DFT results

Sc2Si [I4/mcm, no. 140] / r2SCAN meta-GGA / volume: 20.2 Å^3/atom
Bi8Ga14TiRuO36 [P1] / r²SCANh / volume: 13.0 Å^3/atom
LuSiO2(BO3) [P21/c] / r2SCAN meta-GGA / volume: 11.6 Å^3/atom
Hf2GeN4 [Fd-3m, no. 227] / DFT (PBEsol) / volume: 12.1 Å^3/atom
Lu8Ge3RuO20 [P1, no. 1] / r2SCAN meta-GGA / volume: 13.4 Å^3/atom
Cs2TiO3 [Cmcm, no. 63] / r2SCAN meta-GGA / volume: 19.8 Å^3/atom
Ge15P8Te3Br [Pm-3n, no. 223] / r²SCAN+rVV10 / volume: 20.6 Å^3/atom
Ag2SiTe3 [Cc, no. 9] / r2SCAN meta-GGA / volume: 30.4 Å^3/atom
Hf3Cu4Sn4 [Cm, no. 8] / r2SCAN meta-GGA / volume: 20.7 Å^3/atom
Mg9Sb2PN3 [P4/mmm, no. 123] / r2SCAN meta-GGA / volume: 15.7 Å^3/atom
Tl4MoO5 [P213, no. 198] / r2SCAN meta-GGA / volume: 25.1 Å^3/atom
orthorhombic CaZrO3 [Pnma] / r2SCAN meta-GGA / volume: 12.9 Å^3/atom [measured: volume = 12.87 Å³/atom (diffraction)]
RbNaCa2I6 [R-3] / r²SCAN+rVV10 / volume: 42.4 Å^3/atom
LiCu4Cd6Ga5S16 [P2, no. 3] / r2SCAN meta-GGA / volume: 21.2 Å^3/atom
La4Ir2Se [R-3m, no. 166] / optB86b-vdW / volume: 29.6 Å^3/atom
Zr7Ni2As8 [Pm, no. 6] / r2SCAN meta-GGA / volume: 20.0 Å^3/atom
Pb3In2Te3I2 [Cmcm, no. 63] / r2SCAN meta-GGA / volume: 43.9 Å^3/atom
Pb2CrO4 [P42/mbc, no. 135] / r2SCAN meta-GGA / volume: 15.5 Å^3/atom
W7Si14N28F [P-6] / r2SCAN meta-GGA / volume: 10.8 Å^3/atom
HfNiAs [P-6m2, no. 187], without spin polarization / r2SCAN meta-GGA / volume: 15.5 Å^3/atom
CuInTeS [I212121, no. 24] / r²SCAN+rVV10 / volume: 25.1 Å^3/atom
TaGa2Al [I4/mmm] / r2SCAN meta-GGA / volume: 15.5 Å^3/atom
HfGeO3 [R-3, no. 148] / r2SCAN meta-GGA / volume: 16.3 Å^3/atom
Ba4Pd2HfO8 [I-4m2, no. 119] / HSE06 hybrid DFT / volume: 16.3 Å^3/atom
CsSiBr3 [R3m, no. 160] / HSE06+D3 / volume: 33.6 Å^3/atom
NaSr4GdAg6(AsO4)6 [P-1] / r2SCAN meta-GGA / volume: 14.8 Å^3/atom
LaTi6N9 [P-31m, no. 162] / r2SCAN meta-GGA / volume: 12.3 Å^3/atom
1T-GeTe2 [P-3m1, no. 164] / r²SCAN+rVV10 / volume: 28.3 Å^3/atom
Cs2K3Li3BaCaNi2As4S4 [P-1, no. 2] / r²SCANh / volume: 26.2 Å^3/atom
K2SrNi4Ge4 [I4/mmm, no. 139] / r²SCAN+rVV10 / volume: 20.7 Å^3/atom
KTaMoSe4 [Pmm2, no. 25] / r²SCAN+rVV10 / volume: 24.3 Å^3/atom
LiCr4Rh(CO)20(C2HNF2)3(CN)F2 [P1, no. 1] / r²SCAN+rVV10 / volume: 13.1 Å^3/atom